Calculated properties

MnWO₄ (space group P2/c), (0 1 0) slab by r²SCAN+U → energy of adsorption of H₂O at a metal or metalloid ion site -0.82 eV, energy of adsorption of CO at a metal or metalloid ion site -0.35 eV, cation-site adsorption energy of CO relative to that of H₂O 0.47 eV
ordered Hg₀.₂₅Cd₀.₇₅S (space group P-43m), substitutional thallium on the cadmium site by the study of a defect (r²SCAN+rVV10, against HSE06's band edges, with one trapped carrier's self-interaction removed) → defect formation enthalpy at mid-gap EF under the growth conditions most favourable to the defect -0.06 eV
ordered ZnSe₀.₇₅S₀.₂₅ (space group I-42m) by r²SCAN+rVV10 → formation energy per atom -0.9 eV per atom
Hf₃Zn₂Ga₁₀Al (space group C2) by r²SCAN+rVV10 → mean atomic volume 17 Å³ per atom
LiGe3SbTe5 (space group R3m), (11-20) surface by r2SCAN (remark: on (11−20), next to Sb and Te) → r2SCAN H₂(g) dissociative chemisorption barrier 0.86 eV, energy of the H₂ dissociation transition state with the r2SCAN functional 0.86 eV
CaMg₄Pd₂ (space group P4₂/mnm) by r2SCAN → shear modulus 21 GPa, E-modulus 57 GPa
La2NbO5 (space group Pnma) by HSE06 → formation energy per atom -3.2 eV per atom
Ti₅VC₄ (space group C2/m), nitrogen interstitial defect by r2SCAN → Eb of one added N atom 4.64 eV, ΔV_rel(N_i) 0.4 Å³, M_tot(host cell + one N atom) − M_tot(host cell) 0.00 Bohr magnetons
Hf₇WO₁₆ (space group P1) by r²SCAN0 (remark: the magnetic order is undecided) → net magnetization 0.1 Bohr magnetons per atom
CaZnSe₂ (space group P-4m2) by r²SCAN+rVV10 → theoretical density 3.89 g/cm³, E_hull (compound itself excluded from the hull) 263 meV per atom, E_coh 3.65 eV per atom
ruarsite (RuAsS) (space group P2₁/c) by HSE06 → Nv*K* for holes (HSE06) 2.4, mh* in the lightest direction (HSE06) 0.49 mₑ, largest eigenvalue of the HSE06 hole effective mass tensor 1.86 mₑ, smallest HSE06 direct gap between the top two valence bands near the band edge 0.04 eV, assured valence-band Fermi surface complexity factor Nv*K* from HSE06 2.3, assured HSE06 hole DOS effective mass 1.17 mₑ
Ba3Mg8Sb(PO4)8 (space group P-1) by r²SCAN0 → mean atomic volume 14 Å³ per atom
GdRu₂B₂ (space group Fddd), (0 1 0) slab by r2SCAN → E_surf 2.1 J/m2
KDyTe₂ (space group R-3m) by HSE06+D3 (remark: 4f moments left out) → net magnetization 0.0 Bohr magnetons per atom
BaTi₄O₉ (space group Pmmn) by HSE06 → mean atomic volume 12 Å³ per atom
Mn3WO6 (space group R-3) by r2SCAN → largest atom-resolved magnetic moment 4.04 Bohr magnetons, μ0M 0.00 T, ferromagnetic stabilization energy relative to the lowest competing magnetic order -33 meV per magnetic atom; vs observed: Mn3WO6 (Ni3TeO6-type, R3): ordered moment 4.2 μB (for Mn, 5 K, neutron powder diffraction)
TmZnAlGe2 (space group P3m1), (10-11) surface, slab: large by r2SCAN → hydrogen adsorption energy calculated with the r²SCAN functional -0.182 eV
Sr₄Ge₂O (space group P2₁/m) by r2SCAN → net magnetization 0.0 Bohr magnetons per atom
CaCu₂O₄ (space group I4₁/a) by r²SCAN+U → calculated VBM–CBM gap 1.0 eV
MnAu₁₂Zn₃ (space group P-6m2) by r2SCAN → formation energy per atom -0.1 eV per atom
Ca₂Cu₂Si (space group C2/c), (1 1 0) slab by r2SCAN → OH adsorption energy (r2SCAN) -2.34 eV, chlorine adsorption energy calculated with the r²SCAN functional -3.23 eV, r²SCAN adsorption energy difference ΔE_Cl − ΔE_OH -0.894 eV
PbBr₂ (space group P-3m1) by HSE06 → calculated minimum direct band gap 3.37 eV, calculated band gap in the presence of spin-orbit coupling 2.71 eV; vs observed: PbBr2 (Pnma): band gap 4.1 eV (8 K, two-photon excitation spectroscopy), optical gap 3.97 eV (8 K, polarized reflectance)
Cu₃FeSe₄ (space group P-43m) by r2SCAN → mean atomic volume 21 Å³ per atom
Y₆Ir₅ (space group Immm) by r2SCAN → formation energy per atom -0.8 eV per atom
Cu₂HgSnTe₂S₂ (space group Fmm2), (1 1 1) slab by r²SCAN+rVV10 → E_surf 0.4 J/m2
Na₄RuO₄ (space group I4/m) by r2SCAN → formation energy per atom -1.5 eV per atom
Fe₃Ni₁₃ (space group P-6m2) by r2SCAN → theoretical density 8.99 g/cm³, E_hull (compound itself excluded from the hull) 20 meV per atom, E_coh 4.72 eV per atom, DOS at the Fermi level 0.72 per eV per atom
BaHfN₂ (space group P4/nmm) by r2SCAN → theoretical density 7.97 g/cm³, E_hull (compound itself excluded from the hull) -115 meV per atom, E_coh 6.07 eV per atom
BiSbTe₃ (space group R3m), start: HSE06 by G₀W₀@HSE06 → lowest direct QP gap from one-shot GW starting from HSE06 0.72 eV, G0W0 offset of the lowest direct gap above the band gap (HSE06 starting point) 0.00 eV
K₃Pd₃P₂ (space group R-3m), (0001) slab, slab: large by r2SCAN → CO adsorption energy (r2SCAN) -1.167 eV
Ga₃₅RuN₃₆ (space group Cm) by r2SCAN (remark: the magnetic order is undecided) → net magnetization 0.0 Bohr magnetons per atom
Sb(BF₄)F₄ (space group P2₁/c) by r²SCAN+rVV10 → bulk modulus B 14 GPa